MgTiGeO<sub>5</sub> in Amm2, +2.4% equibiaxial strain in (010); DFT-PBEsol; longest Mg–neighbour distance in the first coordination sphere 2.302 Å; strain perpendicular to the (010) plane -2.249 %
LiHNb2O6 in R3, at 1.5 GPa; DFT-PBE; calculated band gap E<sub>g</sub> 3.01 eV
W3MoSi8 in C2/m; MACE-MPA-0 (machine-learned potential); modulus of rigidity (Hill average) 196.0 GPa; Young's modulus E in the Hill approximation 481.3 GPa
In2PAs in P-4m2, -2% biaxial strain in the (100) plane; PET-OMat-S (machine-learned potential) (remark: without LO-TO splitting); highest Γ-point phonon frequency 294 cm⁻¹
NiCrO<sub>4</sub> in Pnma; PBEsol+U; average volume per atom 11.6 Å³/atom [experiment: NiCrO4 (Cmcm): volume 11.51 Å³/atom (diffraction)]
GaAl<sub>2</sub>P<sub>2</sub>As in Imm2; DFT-PBE; average volume per atom 21.9 Å³/atom
Ag in I4/mmm; GFN1-xTB (tight binding) (remark: doubtful: it relaxed to a cell whose proportions differ from the given one's by over 8%); E − E<sub>fcc</sub> 26.88 meV per atom
CdSnO<sub>2</sub> in P4mm; DFT (LDA) (remark: doubtful: it includes the strain energy of another functional's geometry); formation energy -1.17 eV atom⁻¹